Crystal	Symmetry	System	observed	Method	Remark	Result
AgMnF4	P21/c	-	-	r2SCAN+rVV10	-	net spin moment 0.67 μB per atom
CsAuS	Pnma	-	-	HSEsol	-	theoretical band-gap energy 2.83 eV
Bi4TeSe2	R-3m	-	-	r2SCAN+D4	-	ΔEf -0.25 eV per atom
Mn3GaH	P4mm	-	-	r2SCAN meta-GGA	-	density ρ 6.97 g/cm3; formation energy ΔEcp relative to the most competing phases -38 meV atom⁻¹; cohesive energy 3.14 eV per atom; density of states at the Fermi energy 0.46 per eV per atom
Li2NiCrO4	Imma	-	-	r2SCAN meta-GGA	-	ΔEf -1.99 eV per atom
NiMnCr2O6	R3	-	-	r2SCAN+U	-	maximum local magnetic moment 2.81 μB; μ0M 0.85 T; lowest energy among non-FM spin configurations, referenced to FM -39 meV per magnetic atom
NiSe6Cl2	P-1	-	-	r2SCAN+rVV10	-	ΔEf -0.27 eV per atom
RaVF6	R-3m	-	-	r2SCAN+U	the magnetic order is undecided	net spin moment 0.12 μB per atom
SrCo3Ru3As4	P-6m2	-	-	DFT (PBE)	-	volume per atom 14.8 Å³ per atom
CsMgMn3As3	Pma2	-	-	r2SCAN+rVV10	-	density ρ 4.72 g/cm3; formation energy ΔEcp relative to the most competing phases 15 meV atom⁻¹; cohesive energy 3.40 eV per atom
LaCrN2	P4/mmm	-	-	DFT (PBE)	-	shear modulus μ 114 GPa; E-modulus 283 GPa
Rb2PbTa2O7	I4/mmm	-	-	HSE06 hybrid DFT	-	theoretical Eg (direct) 4.34 eV
solid hydrogen peroxide (H2O2)	P41212	-	volume = 8.24 Å³/atom (diffraction)	r2SCAN meta-GGA	-	volume per atom 7.6 Å³ per atom
Li5DyS4	R-3m	compare: mixture	-	PBEsol against the same mixture	-	formation energy with respect to competing phases (PBEsol) 47 meV atom⁻¹
Sc3NiAl3B2	P-62m	-	-	r2SCAN meta-GGA	-	volume per atom 14.2 Å³ per atom
Li4SrP2	R-3m	-	-	LAK	-	ΔEf -0.93 eV per atom
Fe4N3	R-3m	-	-	r2SCAN meta-GGA	-	density ρ 5.85 g/cm3; formation energy ΔEcp relative to the most competing phases 132 meV atom⁻¹; cohesive energy 4.72 eV per atom; density of states at the Fermi energy 0.35 per eV per atom
CuCo(CO3)2	P21/c	-	-	r2SCAN meta-GGA	-	net spin moment 0.00 μB per atom
tin dichloride difluoride	Cmce	-	-	r2SCAN meta-GGA	-	volume per atom 23.8 Å³ per atom
Li4TiS4	P-43m	-	-	HSEsol	-	volume per atom 20.6 Å³ per atom
CaHgO2	R-3m	-	-	r2SCAN+rVV10	-	ΔEf -1.96 eV per atom
manganese antimonate	P42/mnm	-	MnSb2O6 (trigonal chiral layered, P321): saturation moment per atom = 0.5444 μB (powder, in a saturating field, 2.4 K, pulsed-field magnetisation)	r2SCANh	-	net spin moment 0.00 μB per atom
2H-silver indium oxide	P63/mmc	-	AgInO2 (R-3m): volume = 14.63 Å³/atom (diffraction)	r2SCAN meta-GGA	-	volume per atom 14.8 Å³ per atom
Ta4FeP	P4/mcc	-	density = 14.45 g/cm³ (Nb4CoSi type, X-ray density, X-ray diffraction)	r2SCAN meta-GGA	-	density ρ 14.37 g/cm3; cohesive energy 7.02 eV per atom; density of states at the Fermi energy 0.46 per eV per atom
BaMg3SiN4	P-1	-	-	r2SCAN meta-GGA	-	density ρ 4.05 g/cm3; cohesive energy 4.52 eV per atom
La2MnVO6	P21/c	-	-	r2SCAN+U	-	theoretical Eg (direct) 1.07 eV
MnFeCo2	Fm-3m	-	-	r2SCAN meta-GGA	-	density ρ 8.26 g/cm3; cohesive energy 4.54 eV per atom; density of states at the Fermi energy 0.39 per eV per atom
Y4NiSn8	Pmm2	-	-	r2SCAN meta-GGA	-	volume per atom 25.0 Å³ per atom
manganese(III) arsenate	P21/c	-	-	r2SCAN+U	-	volume per atom 9.8 Å³ per atom
Li2CaGe	Fm-3m	-	-	HSE06 hybrid DFT	-	theoretical Eg (direct) 0.41 eV
EuGaBO4	P63	-	-	r2SCAN meta-GGA	the magnetic order is undecided	maximum local magnetic moment 6.78 μB; μ0M 0.97 T; lowest energy among non-FM spin configurations, referenced to FM 1 meV per magnetic atom
K12Fe24O41	Cm	-	-	r2SCAN+U	the magnetic order is undecided	net spin moment 0.26 μB per atom